Calculated properties

Calculations on PbSc2SnO6 [P4/mmm] with DFT-PBE yield a formation energy of -1.89 eV/atom. With DFT-PBE, we obtain for ramsdellite MnO2 [Pnma] (remark: doubtful: it includes the strain energy of another functional's geometry) a formation energy of -1.77 eV/atom. Experimentally, it has a formation enthalpy of -520.1 kJ/mol (orthorhombic, 298 K). Calculations on La₂Tl [P6₃/mmc, no. 194] with DFT-PBEsol yield a formation energy of -0.33 eV/atom. Calculations on Ta₂WVP₄ [P3m1, no. 156] with SevenNet-l3i5 (machine-learned potential) yield a formation energy of -0.82 eV/atom. Calculations on FeCo₄Ni₃ [P3m1, no. 156] with PET-OMat-S (machine-learned potential) yield a formation energy of 0.02 eV/atom. With optB88-vdW, we obtain for Sc₃InN₄ [R3̄m, no. 166] (remark: doubtful: it includes the strain energy of another functional's geometry) a formation energy of -1.57 eV/atom. Calculations on Sc₂TiAlO₆ [P4/mmm, no. 123] with optB88-vdW (remark: doubtful: it includes the strain energy of another functional's geometry) yield a formation energy of -3.13 eV/atom. Calculations on Bi8Se9 [R-3m] with PBEsol+D3(BJ) (remark: doubtful: it includes the strain energy of another functional's geometry) yield a formation energy of -0.31 eV/atom. When it is measured, the formation enthalpy is -500 kJ/mol (powder, 298 K, EMF of concentration cells). Calculations on MoN (molybdenum mononitride) [P6₃/mmc, no. 194] with DFT-PBEsol yield a formation energy of -0.61 eV/atom. Experiment gives MoN (phase not stated) a formation enthalpy of -17 kcal/mol. With revTPSS, we obtain for TiAl3-type TaNi₃ (remark: doubtful: it includes the strain energy of another functional's geometry) a formation energy of -0.35 eV/atom. With PBE+D3(BJ), we obtain for ScTaSe2Te2 [P3m1] a formation energy of -0.77 eV/atom. With DFT-PBEsol, we obtain for MgGeAs₂ (magnesium germanium arsenide) [P3m1, no. 156] a formation energy of -0.10 eV/atom. Calculations on Ta₃SbO₁₀ [Pm, no. 6] with DFT-PBEsol yield a formation energy of -2.39 eV/atom. With DFT (LDA), we obtain for Mg₂LaCu₉ [P6₃/mmc, no. 194] a formation energy of -0.15 eV/atom. Calculations on MgInB₂C₂ [Pmm2, no. 25] with PET-MAD-S 1.6 (machine-learned potential) yield a formation energy of 0.31 eV/atom. With DFT-PBE, we obtain for Rb₂TaNbO₆ [P4/mmm, no. 123] a formation energy of -2.51 eV/atom. With SevenNet-l3i5 (machine-learned potential), we obtain for LiLaRu₂O₆ [P4/mmm, no. 123] a formation energy of -1.60 eV/atom. With PBE+D3(BJ), we obtain for Sc₆TeSe₅ [P3m1, no. 156] a formation energy of -1.42 eV/atom. With DFT-PBE, we obtain for Na₃F₂Cl [C2/c, no. 15] (remark: doubtful: it includes the strain energy of another functional's geometry) a formation energy of -2.35 eV/atom. With DFT-PBEsol, we obtain for TaNb₃Si₃Ge [Pm, no. 6] (remark: doubtful: the cells may differ in a second way, such as a distortion that only some of them made, so their differences needn't come from the stated change) a formation energy of -0.39 eV/atom. With DFT-PBEsol, we obtain for Sr2ZrPbO6 [Pmm2] a formation energy of -2.54 eV/atom. With DFT-PBEsol, we obtain for a 2D form of Zr₂Ti₂Te₃Se₅ (remark: doubtful: it includes the strain energy of another functional's geometry) a formation energy of -1.01 eV/atom. With SCAN, we obtain for TaAs (tantalum arsenide) [I4₁md, no. 109] (remark: doubtful: it includes the strain energy of another functional's geometry) a formation energy of -0.57 eV/atom. Calculations on TcO₂ (technetium dioxide) [P2₁/c, no. 14] with DFT-PBEsol yield a formation energy of -1.57 eV/atom. In the lab, TcO2 (P21/c) shows a formation enthalpy of -457.9 kJ/mol (solution calorimetry).